[DD-RSH-CAM] AuScSe₂ in P3m1, in the AgScSe₂ lattice: calculated band gap = 1.62 eV
[r²SCAN+D3(BJ)] W3MoS8 in Imm2, -3% biaxial strain in the (010) plane: calculated band gap = 1.19 eV; vs experiment: Mo0.25W0.75S2 (alloy, P63/mmc): band gap = 2.27 eV (1 layer, 300 K, scanning tunnelling spectroscopy)
[HSE12s] B₁₂Pu in Fm3̄m, uniaxial [001] strain of +2%: magnetic moment = 0.37 μ_B/atom
[DFT (r2SCAN)] LaPdZn in Pnma, uniaxial [001] strain of -2%: average DOS within approximately ±0.4 eV of the Fermi level = 0.646 states/eV per atom, energy difference ΔE with respect to the unstrained lattice = 1.146 meV atom⁻¹, uniaxial stress (tension positive) = -0.507 GPa